DFT results

1. Al$_{3}$ScO$_{6}$ (Cm), +3.6% biaxial strain in (100), no Poisson relaxation: CHGNet 0.3.0 (machine-learned potential) ΔE vs. the undeformed cell 30.15 meV per atom, average in-plane stress (tensile positive) 11.74 GPa
2. zirconium diselenide (P4$_{2}$/nmc): LDA calculated minimum direct band gap 0.432 eV [experiment: ZrSe2 (P-3m1): smallest direct gap = 1.61 eV]